Calculated properties

| formula | space group | system | experimental value | functional | remark | result |
|---|---|---|---|---|---|---|
| FeNi5 | P-6m2 | - | - | r2SCAN meta-GGA | - | density 9.012 g/cm³; mean distance to the nearest neighbour 2.466 Å; lattice constant a 2.466 Å; lattice constant c 12.22 Å; mean distance from the Fe site to its 12 nearest neighbours 2.480 Å |
| Na2InGaH4 | #38 | +0.8% [001] uniaxial strain | - | DFT (PBEsol) | - | energy relative to the unstrained cell 0.114 meV/atom; uniaxial stress, positive in tension 0.289 GPa |
| ZnTe | #181 | - | ZnTe (F-43m): highest zone-centre phonon 176.8 cm⁻¹ (inelastic neutron scattering at room temperature) | WC | without LO-TO splitting | top optical phonon 217 cm-1 |
| TiRhSn | #194 | - | - | DFT (PBEsol) | - | elastic constant C33 261.9 GPa; elastic constant C44 31.84 GPa; Drude plasma energy (mean over directions) 5.056 eV; Drude plasma energy (in the basal plane) 3.514 eV; Drude plasma energy (along c) 7.211 eV; resistivity times mean free path, ρλ (mean over directions) 9.787 10⁻¹⁶ Ω m² |
| Zr6PtBi2 | #189 | - | - | DFT (PBEsol) | - | density of states within about 0.4 eV of the Fermi level 0.746 states/eV per atom; shear modulus (Hill average) 59.63 GPa; Young's modulus (Hill average) 153.4 GPa; elastic constant C11 198.0 GPa; elastic constant C12 90.90 GPa; elastic constant C13 83.11 GPa |
| CsMgAgS2 | #67 | (010) biaxial strain, ε = +1.5% | - | HISS+SOC | - | theoretical band gap 3.86 eV |
| MgAg3 | #47 | - | - | DFT (PBEsol) | without LO-TO splitting | top optical phonon 237 cm-1 |
| Mg2NiN2 | #12 | - | - | r2SCAN meta-GGA | - | mean distance from the Ni site to its 3 nearest neighbours 1.854 Å |
| rock-salt SnSe | - | +2.4% [110] uniaxial strain, lateral dimensions fixed | - | DFT (PBEsol) | - | mean distance to the nearest neighbour 2.973 Å; shortest distance from Se to its first shell of neighbours 2.973 Å; longest distance from Se to its first shell of neighbours 3.009 Å |
| Ba2CuAuO4 | #123 | (100) biaxial strain, ε = -1% | - | DFT (PBEsol) | - | volume 16.3 Å³/atom |
| LiAlC | #216 | - | - | PET-OMat-S+D3(BJ) (machine-learned potential) | - | energy of formation -0.23 eV/atom |
| Mg2CdZn2Se5 | #119 | - | - | HSE06 hybrid DFT | - | theoretical smallest direct gap 2.465 eV |
| LaAuAl | Imm2 | - | - | optB88-vdW | - | density of states within about 0.4 eV of the Fermi level 0.657 states/eV per atom |
| wurtzite ZnSe | P63mc | - | volume 22.39 Å³/atom (diffraction) | r2SCAN meta-GGA | - | volume 22.7 Å³/atom |
| W3V | #63 | lattice fixed to that of Nb3V | - | r2SCAN meta-GGA | - | phonon-limited resistivity at 300 K 7.3 μΩ cm |
| Hf2TiIr9 | #164 | - | - | rSCAN | - | density of states within about 0.4 eV of the Fermi level 0.681 states/eV per atom |
| CdVPd2 | #123 | - | - | PET-OMAD-S (machine-learned potential) | - | energy of formation -0.28 eV/atom |
| In2TeSe | #8 | - | - | HSE06+D3 | without LO-TO splitting | top optical phonon 215 cm-1 |
| RuRh5 | #65 | - | - | r2SCAN meta-GGA | without LO-TO splitting | top optical phonon 235 cm-1 |
| tetrarooseveltite (BiAsO4) | - | - | BiAsO4 (phase not stated): formation enthalpy -795.21 kJ/mol (298.15 K) | DFT (PBEsol) | - | energy of formation -1.39 eV/atom |
| RaB2H6 | #160 | - | - | DFT (PBEsol) | - | mean electron mass 0.92 m_e |
| Ba3Sr3S2Se4 | Cm | - | - | MACE-MPA-0+D3(BJ) (machine-learned potential) | - | volume 32.1 Å³/atom |
| D019 Fe3Sn | - | (0001) biaxial strain, ε = +2.4% | unstrained Fe3Sn (P63/mmc): ordered moment 2.2 μB (for Fe, saturation magnetisation) | r2SCAN meta-GGA | - | density of states within about 0.2 eV of the Fermi level 0.575 states/eV per atom; spin polarisation near the Fermi level -38.32 %; largest spin moment on one atom 2.836 μB; energy relative to the unstrained cell 10.26 meV/atom; mean in-plane stress, positive in tension 4.335 GPa |
| Ag2CdTiTe4 | #121 | - | - | PET-OMat-S (machine-learned potential) | - | lowest optical phonon at the zone centre (negative if imaginary) 31.65 cm⁻¹ |
| CuSc3N2S2 | #115 | - | - | LAK | - | energy of formation -1.56 eV/atom |
| Hf2PdTe3Se3 | #146 | - | - | HSE06 hybrid DFT | - | theoretical band gap 0.53 eV |
| LiCdSb | #186 | - | - | r2SCAN meta-GGA | - | mean electron mass 0.05 m_e |
| ScZrRuFe | F-43m | -0.75% biaxial strain in the (001) plane | - | r2SCAN meta-GGA | - | theoretical band gap 0.00 eV |
| InGaSSe2 | #9 | - | - | HSE06 hybrid DFT | doubtful: it includes the strain energy of another functional's geometry | energy of mixing from In2SSe2 and Ga2SSe2 in the I41md structure -2.614 meV/atom |
| Cd2HgS2Te | #44 | - | - | PET-OMat-S (machine-learned potential) | - | volume 29.5 Å³/atom |
| AuAlS2 | I-42d | - | - | HSE06 hybrid DFT | - | mean electron mass 0.20 m_e |
| Na2Rb2SSe | P4mm | - | - | DFT-LDA | doubtful: it includes the strain energy of another functional's geometry | energy of formation -0.86 eV/atom |